crystal	symmetry	system	expt.	theory	remark	V/N [Å³ per atom]
Ti4Rh4Sb3As	P-43m	-	-	SevenNet-l3i5 (machine-learned potential)	-	19.1
VO2(R)	-	-2.25% uniaxial strain parallel to [110]	unstrained VO2 (P42/mnm): volume = 9.77 Å³/atom (diffraction)	MACE-MPA-0 (machine-learned potential)	-	10.2
BaPdF5	Immm	-	-	r2SCAN meta-GGA	-	18.8
WRh2Ga	I4/mmm	-	-	MACE-MPA-0 (machine-learned potential)	-	14.5
Mo2ReSnS8	Pm	-	-	r2SCAN+D3(BJ)	-	19.1
HfNbV2N4	P4/mmm	-	-	PET-OMat-S (machine-learned potential)	-	10.3
C18H10O2	P21/c	-	-	rVV10	-	9.7
VSe	P63/mmc	+2% biaxial strain in the (0001) plane	unstrained VSe (P63/mmc): volume = 16.59 Å³/atom (diffraction)	DFT (PBEsol)	not the ground state	17.0
ScFeC2	Amm2	(001) biaxial strain, ε = +0.8%	-	MACE-MPA-0 (machine-learned potential)	-	10.7
Cs2SrSnGeTe4	Cm	-	-	r2SCAN meta-GGA	-	40.2
Ni3Pt4Cu	P4/mmm	+1% uniaxial strain parallel to [001]	-	EAM (force field)	-	12.7
wurtzite HgTe	P63mc	-	HgTe (F-43m): volume = 33.85 Å³/atom (diffraction)	BLYP	-	40.2
As2S2Se	R3m	-	-	PET-OMAD-S+D3(BJ) (machine-learned potential)	-	19.6
CdSbO2F	P21/m	+2% uniaxial strain parallel to [010]	-	rev-vdW-DF2	-	15.7
Ba2Bi2O7	C2/m	(010) biaxial strain, ε = -2.4%	-	r2SCAN meta-GGA	-	21.3
Ba2RuFeO6	Fm-3m	+1.5% uniaxial strain parallel to [111]	-	DFT (PBEsol)	-	12.7